Simulation summary

## cubic Pr2NiTiO6 (Fm-3m), P = 12 GPa
PBEsol results
total DOS at the Fermi energy: 2.170 states/eV per atom
maximum atom-resolved spin moment: 2.033 Bohr magnetons

## hexagonal K6SbBi (P-6m2)
PET-MAD-S 1.6 (machine-learned potential) results
C44: 6.03 GPa

## tetragonal Pb4Ga (I4/mmm)
PBEsol results
remark: doubtful: the k-mesh, or the interpolation on it, may be too coarse
near-Fermi-level density of states (DOS, window half-width ≈ 0.2 eV): 0.443 states/eV per atom

## rhombohedral PbSi7C8 (R3m)
PBEsol results
average volume per atom: 11 Å³/atom

## Co (Fm-3m), +1% uniaxial strain along [111]
PW91 results
net spin moment: 1.7 μB per atom
measured: unstrained Co (fcc, Fm-3m): saturation moment per atom = 1.75 μB

## cubic perovskite cesium cadmium fluoride (Pm-3m)
LDA results
computed Eg^dir: 4.371 eV

## cubic AgCuPdSn (F-43m), in the AgCuNiSn lattice
PBEsol results
near-Fermi-level density of states (DOS, window half-width ≈ 0.2 eV): 0.295 states/eV per atom
mean Fermi speed: 11.13 10⁵ m/s

## CrSbS3 (chromium antimony trisulfide), ultrathin sheet, biaxial strain ε∥ = +1.2%
PBEsol results
remark: doubtful
WF: 5.1 eV

## trigonal CaTiO2Te (P3m1)
PBE results
average volume per atom: 17 Å³/atom

## tetragonal ZrSiO4 (zirconium silicate) (I-4m2)
PBEsol results
softest optical mode frequency at q = 0 (negative if unstable): 162.2 cm^-1
mean high-frequency relative permittivity: 4.126
measured: ZrSiO4 (zircon, I41/amd): electronic permittivity = 3.84 (above 10^12 Hz)

## ZrMn6GaSn5 (P-6m2)
PBE results
ΔEf: -0.1 eV per atom

## cubic perovskite cesium tin fluoride
r2SCAN results
average volume per atom: 21 Å³/atom
measured: CsSnF3 (P21/c): volume = 22.72 Å³/atom (296 K, diffraction)

## trigonal Si3C2Ge (P3m1)
rev-vdW-DF2 results
average volume per atom: 14 Å³/atom

## B2NP (R3m), +1.6% biaxial strain in the (11-20) plane, other dimensions held
GFN1-xTB (tight binding) results
elastic strain energy: 8.056 meV/atom
direction-averaged in-plane stress σip (positive for tension): 8.704 GPa

## orthorhombic TiMn2NbO8 (Cmmm), in the TiV2NbO8 lattice
r2SCAN results
near-Fermi-level density of states (DOS, window half-width ≈ 0.4 eV): 0.200 states/eV per atom
spin polarization P close to the Fermi level: 95.78 %

## orthorhombic Hf3SnO8 (Amm2)
LDA results
cell parameter a: 3.515 angstrom
lattice constant b: 7.104 angstrom
c: 10.30 angstrom
crystal density: 10.10 g/cc
mean nearest-neighbour distance: 2.032 angstrom

## rhombohedral VTaC2 (R-3m)
PBEsol results
crystal density: 10.72 g/cc
mean nearest-neighbour distance: 2.136 angstrom
cell parameter a: 3.051 angstrom
c: 29.50 angstrom
average distance from the V site to its 6 nearest neighbors: 2.104 angstrom

## triclinic BiNbO4 (bismuth niobate) (P-1)
PBEsol results
total energy with respect to the P-4m2 structure: -234.9 meV/atom

## monoclinic Ni2Pt2GeSi3 (Pm), P = 7.5 GPa
PBEsol results
longest Ni–neighbour distance in the first coordination sphere: 2.865 angstrom
volume change: -3.674 %

## hexagonal YRu3Si2 (P6/mmm), ε_biax = -2% in the (0001) plane
PET-OMAD-S (machine-learned potential) results
average volume per atom: 15 Å³/atom

## orthorhombic Au7Ag (Pmmm), +1.5% uniaxial deformation along [001], cell otherwise fixed
PBE+D3(BJ)+SOC results
total DOS at the Fermi energy: 0.326 states/eV per atom

## monoclinic Ni3Cu4 (C2/m), +1% strain applied along the [010] axis
PBEsol results
cell parameter a: 8.247 angstrom
lattice constant b: 2.513 angstrom
c: 7.438 angstrom
crystal density: 9.310 g/cc
mean nearest-neighbour distance: 2.463 angstrom
shortest Ni–X distance (X in the first shell): 2.439 angstrom

## cubic lead hafnate (Pm-3m)
r2SCAN results
computed Eg^dir: 2.946 eV
measured: PbHfO3 (perovskite, Pbam): band gap = 3.4 eV (optical measurement)

## GaB2N2P (P3m1)
PBE results
average volume per atom: 10 Å³/atom